Ba2CrVSO5 in I4mm | SevenNet-0 (machine-learned potential) (remark: not the ground state) | mean atomic volume 14.4 Å3/atom
La2SSe2 in Immm | PET-OMAD-S (machine-learned potential) | mean atomic volume 33.1 Å3/atom
TiPtSi in F-43m | LDA | mean atomic volume 16.3 Å3/atom
BaMgZn2Al2 in P-3m1 | GGA-PBEsol | mean atomic volume 22.2 Å3/atom
CoAgGaSe2S in P1 | HSE (remark: not the ground state) | mean atomic volume 23.1 Å3/atom
Pb2CdS2Se in P-3m1, at 1 GPa | LDA | mean atomic volume 23.3 Å3/atom
NaAuF6 in R-3 | SevenNet-0+D3(BJ) (machine-learned potential) | mean atomic volume 13.9 Å3/atom
FeCo2Pb in Fm-3m | TM | mean atomic volume 13.8 Å3/atom
HgCd5S3Se3 in P3m1 | Stillinger-Weber (force field) | mean atomic volume 26.3 Å3/atom
TaRhPb in F-43m | MS2 | mean atomic volume 19.9 Å3/atom
Ta3W in Pm-3n | EAM (force field) | mean atomic volume 18.4 Å3/atom
InGa2N3 in P3m1 | GFN1-xTB (tight binding) | mean atomic volume 14.2 Å3/atom
PbMgSnSe3 in Imm2 | GGA-PBEsol | mean atomic volume 25.3 Å3/atom
CuAl2S3Br in Cm | PET-MAD-S 1.6 (machine-learned potential) | mean atomic volume 21.4 Å3/atom
Fe5Ga in Cmmm, +1.6% equibiaxial strain in (001) | GGA-PBEsol | mean atomic volume 11.4 Å3/atom
HgAl2Se4 in P-42m | GGA-PBEsol | mean atomic volume 25.3 Å3/atom [lab value: HgAl2Se4 (I-4): volume 24.99 Å³/atom (diffraction)]
berndtite (SnS2) in P-3m1, at 1.5 GPa | LDA | mean atomic volume 20.8 Å3/atom
SnGeTe3 in P-31m | optB86b-vdW | mean atomic volume 31.6 Å3/atom
3C-SiC in F-43m, +3% biaxial strain in the (111) plane | GFN1-xTB (tight binding) | mean atomic volume 11.8 Å3/atom [lab value: unstrained SiC (F-43m): volume 10.35 Å³/atom (diffraction)]
RuAu in P-3m1 | BEEF-vdW | mean atomic volume 16.3 Å3/atom
ordered AlP0.5As0.5 in P3m1 | LDA | mean atomic volume 21.2 Å3/atom
cubic Na3Sb in Fm-3m, uniaxial [001] strain of +0.5% | TPSS | mean atomic volume 26.7 Å3/atom [lab value: unstrained Na3Sb (P63/mmc): volume 29.48 Å³/atom (diffraction)]
La2CoGe in R3m | BEEF-vdW | mean atomic volume 28.8 Å3/atom
ordered Ga0.4Al0.6N in Imm2, at 20 GPa | r²SCAN | mean atomic volume 10.0 Å3/atom
ordered Mg0.2Hg0.8S0.2Te0.8 in I-4m2 | r²SCAN | mean atomic volume 33.1 Å3/atom
SiP in R3m | rev-vdW-DF2 | mean atomic volume 20.5 Å3/atom [lab value: SiP (Cmc21): volume 20.64 Å³/atom (293 K, diffraction)]
Mo3Ni in Cmmm | r²SCAN+rVV10 | mean atomic volume 14.2 Å3/atom
SrSc2HfO6 in R3 | r²SCAN | mean atomic volume 12.9 Å3/atom
HfZrAuZn in P4mm | optB88-vdW | mean atomic volume 19.2 Å3/atom
Y2VAu3 in R-3m | HSE | mean atomic volume 21.0 Å3/atom
half-Heusler LuNiSb in F-43m, at 8 GPa | r²SCAN | mean atomic volume 18.8 Å3/atom [lab value: LuNiSb (F-43m) at ambient pressure: volume 20.04 Å³/atom (diffraction)]
ordered Mg0.2Cd0.2Hg0.6S in R3m | PET-MAD-S 1.6 (machine-learned potential) | mean atomic volume 25.3 Å3/atom